Calculated properties

According to RS-DDH, trirutile-type MgTa₂O₆ (biaxially strained by -1.5% in the (001) plane) has a calculated direct band gap of 5.087 eV. In the lab, MgTa2O6 (P42/mnm) shows an optical gap of 4.28 eV (at an unstated temperature, from the absorption edge in transmission, on a single crystal).